Computed values

With DFT-r2SCAN, we obtain for Nb₃Mn₃AlSi₂ (P6̄2m) a bulk modulus of 151 GPa.
With DFT-r2SCAN, we obtain for MnFeB₄ (Cmmm) a ρ_calc of 5.15 g cm⁻³, an energy relative to competing phases of 157 meV per atom, a crystal binding energy relative to isolated atoms of 5.56 eV/atom and a DOS at E_F of 0.12 per eV per atom.
Calculations on Cu₄MgO₅ (I4/m) with DFT-r2SCAN yield a largest atomic magnetic moment of 0.56 μB, a saturation magnetisation μ_0M_s of 0.00 T and a FM stabilisation energy against the most favourable competing order of -92 meV per magnetic atom.
With DFT-r2SCAN, we obtain for the (101) surface of Y₃AlH₄ (P4/mmm) a surface energy σ of 1.17 J/m2.
With r2SCAN+U, we obtain for NiMnO₃ (Pnnm) a ρ_calc of 5.31 g cm⁻³ and an energy relative to competing phases of 157 meV per atom.
With r2SCAN+rVV10, we obtain for NiCoMnMo₄B₇N₇SeS₇Cl₆ (P3̄) a ρ_calc of 3.67 g cm⁻³, an energy relative to competing phases of 32 meV per atom and a crystal binding energy relative to isolated atoms of 5.40 eV/atom.
Calculations on LiBa₄GaSb₄ (Pban) with r2SCAN+rVV10 yield a ρ_calc of 5.13 g cm⁻³, an energy relative to competing phases of 4 meV per atom and a crystal binding energy relative to isolated atoms of 3.59 eV/atom.
With DFT-r2SCAN, we obtain for Mo₄Ir₅Ge (C2/m) a ρ_calc of 15.95 g cm⁻³, an energy relative to competing phases of 48 meV per atom, a crystal binding energy relative to isolated atoms of 6.50 eV/atom and a DOS at E_F of 0.56 per eV per atom.
With r2SCAN+rVV10, we obtain for Bi₄TeS₅ (Pmn2₁) an average volume per atom of 27.0 Å³/atom.
Calculations on Mn₆UO₁₂ (P1̄) with DFT-HSE06 yield a calculated band-gap energy of 2.48 eV.
Calculations on BiPtAlSe₄ (Pnma) with PET-MAD, harmonic, on a structure that the potential relaxed and DFT didn't yield a MLIP-predicted lowest ω_opt(Γ) (< 0 if imaginary) of 22 cm^-1, a highest zone-centre mode wavenumber from an ML force field neglecting LO/TO splitting of 402 cm^-1, a lowest cell-doubling zone-boundary phonon frequency (MLIP, imaginary modes shown as negative) of 12 cm^-1, a MLIP minimum phonon frequency ω_min (negative if imaginary, otherwise 0) of 0 cm^-1, a MLIP maximum phonon frequency of 402 cm^-1 and an average vibrational frequency calculated with a machine-learned force field of 159 cm^-1.
Calculations on the (001) surface of SrP₃ (C2/m) with DFT-r2SCAN yield a surface energy σ of 0.49 J/m2.
With DFT-r2SCAN, we obtain for the (001) surface of BaTi₂Bi₂ (I4/mmm) a work function φ of 1.50 eV.
With r2SCAN+rVV10, we obtain for α-SnSe (Pnma) a net magnetic moment μ of 0.00 μ_B/atom.
With DFT-r2SCAN, we obtain for ZrNiSn half-Heusler a calculated minimum vertical gap between the valence and conduction bands of 1.16 eV. In the lab, it shows a smallest direct gap of 1.0 eV (half-Heusler, single crystal, optical reflectivity with Kramers-Kronig analysis).
With DFT-r2SCAN, we obtain for Ba2SrFeN3 (P21/m) a formation energy from the elements of -0.75 eV/atom.
With r2SCAN+rVV10, we obtain for Bi2S5 (P1) a net magnetic moment μ of 0.00 μ_B/atom.
Calculations on Rh₂IrSn (Pmmn) with DFT-r2SCAN yield a shear modulus of 80 GPa and an elastic modulus of 216 GPa.
With r2SCAN+U, we obtain for Li3Co2CrO6 (P-3m1) an average volume per atom of 8.2 Å³/atom.
With DFT-r2SCAN, we obtain for Co₅AlSi₂ (Immm) a net magnetic moment μ of 0.72 μ_B/atom.
With r2SCAN+U, we obtain for Ag4Fe2Mo3O14 (R3m) an average volume per atom of 14.1 Å³/atom.
Calculations on Co4Ni (P21/m) with DFT-r2SCAN yield a formation energy from the elements of 0.00 eV/atom.
Calculations on Ti₁₀NbW₃N₁₄ (P1) with DFT-r2SCAN yield a ρ_calc of 8.04 g cm⁻³, an energy relative to competing phases of 110 meV per atom, a crystal binding energy relative to isolated atoms of 6.63 eV/atom and a DOS at E_F of 0.37 per eV per atom.
With DFT-HSE06, we obtain for BiNbReO₆ (P2₁/c) a calculated band-gap energy of 2.10 eV.
Calculations on NbMoO₃BrF₄ (P1̄) with rev-vdW-DF2 yield an average volume per atom of 18.0 Å³/atom.
Calculations on Y₂C₃Sb (C2/m) with r2SCAN+rVV10 yield a formation energy from the elements of -0.42 eV/atom.
With DFT-r2SCAN, we obtain for SrCdAlF₇ (Cmce) a ρ_calc of 4.77 g cm⁻³, an energy relative to competing phases of 9 meV per atom and a crystal binding energy relative to isolated atoms of 4.84 eV/atom.
Calculations on BaV₃O₈ (P2₁/m) with DFT-HSE06 yield a net magnetic moment μ of 0.00 μ_B/atom.
Calculations on Ba₃RuO₅ (P4/ncc) with DFT-r2SCAN yield a calculated minimum vertical gap between the valence and conduction bands of 0.43 eV.
Calculations on ZrNiCu₂ (Pmc2₁) with DFT-r2SCAN yield an average volume per atom of 13.8 Å³/atom.
Calculations on CaMn₈O₁₆ (Pc) with r2SCAN+U yield a m_net per magnetic atom (spins free to rotate) of 0.00 μB.
With r2SCAN+U, we obtain for FeOsO₄ (I4₁md) a shear modulus of 94 GPa and an elastic modulus of 248 GPa.